Simulation summary

B2 LaMg, uniaxially strained by +2% along [001], zero transverse strain / PBE / N(E) within ~0.2 eV of EF: 1.014 states/eV per atom / mean Fermi velocity ⟨vF⟩: 3.547 10⁵ m/s / energy difference ΔE with respect to the unstrained lattice: 2.356 meV per atom / σ (uniaxial, tension positive): 1.039 GPa
TiTaC2 (P4/mmm) / PBEsol / in-plane ρλ product: 9.272 10⁻¹⁶ Ω m² / ρλ product along [001]: 9.293 10⁻¹⁶ Ω m²
Al3Rh (Pm-3m) / PBEsol / Voigt-Reuss-Hill Poisson ratio ν_VRH: 0.341 / longitudinal sound velocity vl (polycrystalline): 6.357 km s⁻¹ / isotropic aggregate VS: 3.123 km s⁻¹ / Debye temperature from elastic constants: 431.2 K
cubic boron arsenide, -1.2% (001) biaxial strain / LDA / harmonic mean of the directional hole effective masses: 0.232 mₑ
CaMg2As2 (P-3m1) / PBEsol+D3(BJ) / electron effective mass m*: 0.36 mₑ
Al2Sn (Fm-3m) / r2SCAN+D3(BJ)-ATM / mean Fermi velocity ⟨vF⟩: 8.175 10⁵ m/s
LiBGeS4 (I-4) / LDA / theoretical minimum direct band gap: 2.661 eV
half-Heusler NiHfSi, at p = 8 GPa / HSE06 / theoretical electronic band gap: 1.0 eV
sphalerite zinc telluride / PET-OMAD-S (machine-learned potential) / bulk modulus B: 49 GPa; vs measured: bulk modulus = 52.8 GPa (zincblende, low-temperature limit)
AlB2-type TaB2 (P6/mmm) / r2SCAN / room-temperature resistivity: 12 μΩ-cm; vs measured: resistivity = 33 μΩ cm (AlB2 type)
rutile GeO2 (P42/mnm) / PET-OMAD-S (machine-learned potential) / bulk modulus B: 228 GPa; vs measured: bulk modulus = 258.85 GPa (rutile, 293 K, adiabatic, Hill average of single-crystal constants, ultrasonic pulse)
sudburyite (palladium antimonide), +3% (0001) biaxial strain / r2SCAN / N(E) within ~0.2 eV of EF: 0.489 states/eV per atom / mean Fermi velocity ⟨vF⟩: 7.731 10⁵ m/s / free-carrier plasma energy averaged over all directions: 6.731 eV / ħω_p,ab: 6.865 eV / Drude plasma frequency for light polarized along c: 6.455 eV / product of resistivity and electron mean free path, averaged over directions: 10.03 10⁻¹⁶ Ω m²
C15 W2Hf (Fd-3m) / RPBE / N(E) within ~0.2 eV of EF: 0.405 states/eV per atom
TiTa2CN2 (P-6m2) / r2SCAN / cell volume per atom: 11 Å³/atom
2H-silicon carbide / HSE03 / theoretical minimum direct band gap: 4.828 eV; vs measured: SiC (3C, F-43m): smallest direct gap = 6.0 eV (298 K)
fluorite-type scandium dihydride (Fm-3m) / PBE / cell volume per atom: 9 Å³/atom; vs measured: volume = 9.12 Å³/atom (diffraction)